{"compound": "orthorhombic Ag2GeTe2Se", "space_group": "Cmc2_1", "system": "H_i", "method": "the study of a defect (r²SCAN+rVV10, against HSE06's band edges)", "defect's formation energy in mid-gap, under the growth that favours it [eV]": 1.31}
{"compound": "pyrochlore erbium titanate", "method": "DFT-r2SCAN", "bulk modulus [GPa]": 211, "lab value": "bulk modulus 220 GPa (cubic pyrochlore, powder, high-pressure XRD equation of state)"}
{"compound": "cubic Eu3InO", "space_group": "Pm-3m", "system": "(100) surface", "method": "RPBE", "adsorption energy of N by RPBE [eV]": -0.87}
{"compound": "monoclinic Cs4TlBi3", "space_group": "P2_1/c", "method": "r²SCAN+rVV10", "volume [Å³/atom]": 46}
{"compound": "rhombohedral Ba2Mg7", "space_group": "R-3m", "method": "DFT-r2SCAN", "formation energy [eV/atom]": -0.1}
{"compound": "Rh2O3(II)-type indium oxide", "method": "DFT-r2SCAN", "formation energy [eV/atom]": -1.8, "lab value": "In2O3 (cubic, Ia-3): formation enthalpy -925.79 kJ/mol, or -1.919 eV/atom (298.15 K)"}
{"compound": "cubic NaWO3", "method": "DFT-r2SCAN", "volume [Å³/atom]": 12, "lab value": "volume 11.41 Å³/atom (diffraction)"}
{"compound": "tetragonal MnPd3", "space_group": "P4/mmm", "method": "DFT-r2SCAN", "density [g/cm³]": 10.51, "energy above competing phases [meV/atom]": 33, "cohesive energy [eV/atom]": 4.21, "states at Fermi level [per eV per atom]": 0.54}
{"compound": "CsSnTeSe2", "space_group": "P-1", "system": "(101) surface", "method": "r²SCAN+rVV10", "surface energy [J/m2]": 0.2}
{"compound": "triclinic Sr7Ag8In(AsO4)8", "space_group": "P1", "method": "DFT-HSE06", "calculated band gap [eV]": 0.0}
{"compound": "orthorhombic Ca2Zn3Ga5", "space_group": "Ibam", "method": "r²SCAN+rVV10", "bulk modulus [GPa]": 68}
{"compound": "monoclinic Tb2PtZn", "space_group": "P2_1/m", "method": "DFT-r2SCAN", "volume [Å³/atom]": 23}
{"compound": "PtIn", "space_group": "P63/mmc", "method": "revTPSS", "density [g/cm³]": 12.92, "states at Fermi level [per eV per atom]": 0.30}
{"compound": "monoclinic Fe3CrV4O16", "space_group": "C2", "method": "r²SCAN+U", "volume [Å³/atom]": 12}
{"compound": "La4MgMo2O12", "space_group": "P-1", "method": "r²SCAN+U", "largest atomic moment [μB]": 0.49, "magnetisation [T]": 0.00, "lead of parallel spins over the best other order [meV per magnetic atom]": -1}
{"compound": "monoclinic Sr16Ni15IrO48", "space_group": "Cm", "method": "r²SCANh", "remark": "the magnetic order is undecided", "magnetic moment [μB/atom]": 0.0}